DFT results

When RhMg (space group Pm-3m) (on the lattice of RhAl) is calculated with DFT-PBE, the density of states within about 0.2 eV of the Fermi level is 0.530 states/eV per atom, the mean Fermi velocity is 6.764 10⁵ m/s, the Drude plasma energy (mean over directions) is 7.469 eV and the resistivity times mean free path, ρλ (mean over directions) is 7.309 10⁻¹⁶ Ω m². We ran GW (G₀W₀@PBE) on CsPbCl3 (space group R3m) (under biaxial strain of -1% in the (0001) plane) and found that its theoretical band gap is 3.24 eV. We ran HSE06@PBE on paraelectric LiTaO3 (P = 16 GPa) and found that its theoretical smallest direct gap is 5.420 eV. In the lab, LiTaO3 (R3c) at ambient pressure shows a smallest direct gap of 4.9 eV (298 K). When anatase-type ZrO2 (space group I41/amd) is calculated with MACE-MPA-0 (machine-learned potential), the volume is 15.0 Å³ per atom. Experimentally, ZrO2 (P21/c) has a volume of 11.88 Å³/atom (diffraction). We ran DFT-r2SCAN on a sheet of As6SSe4Te4 (on the lattice of Sb6SSe4Te4) (remark: doubtful: a control may not isolate what it is meant to, or may not be quite as described) and found that its mean electron mass is 0.27 electron masses. When a sheet of TlBr is calculated with HSE06@PBE, the electron affinity is 2.27 eV. When Ge3Si2C (space group P3m1) is calculated with PET-OMat-S (machine-learned potential), the energy of formation is 0.34 eV per atom. We ran PBE+D3 on fluorite-type Al2Cu (remark: without LO-TO splitting) and found that its top optical phonon is 290 cm⁻¹. When YSc2InN4 (space group P4/mmm) is calculated with DFT (LDA), the energy of formation is -1.61 eV per atom. We ran GLLB-SC on K2CaC2O6 (space group R-3m) (ε_[1-100] = +3%, uniaxial) (remark: doubtful) and found that its hole mass (harmonic mean over directions) is 3.132 m_e. When VSnS4 (space group P3m1) (under biaxial strain of -0.75% in the (0001) plane) is calculated with DFT (LDA), the largest spin moment on one atom is 1.102 μB. When SnSiC2 (space group P-4m2) is calculated with DFT-PBE (remark: without LO-TO splitting), the top optical phonon is 679 cm⁻¹.